First-principles data

According to r2SCAN+U, Co-åkermanite (CoCa2Si2O7) has a volume of 12.8 Å³ per atom. Measurements on it find a volume of 12.89 Å³/atom (297 K, diffraction).
At the r2SCAN level, cristobalite-type BAsO4 shows a density of 3.63 g/cm³, an energy above competing phases of -60 meV/atom and a cohesive energy of 5.23 eV/atom. In experiments on BAsO4 (I-4), the density is 3.642 g/cm³.
At the r2SCAN level, the (111) surface plane of cubic Zn3Ti3N (Fd-3m, #227) (remark: on the Zn side of (111), nearest to Ti) shows a barrier to splitting gaseous H2 in r2SCAN of 0.022 eV and a transition-state energy for splitting H2 in r2SCAN of 0.02 eV.
According to r2SCAN+U, monoclinic Mn4CuLi23Cl32 (C2/m, #12) has a bulk modulus of 31 GPa.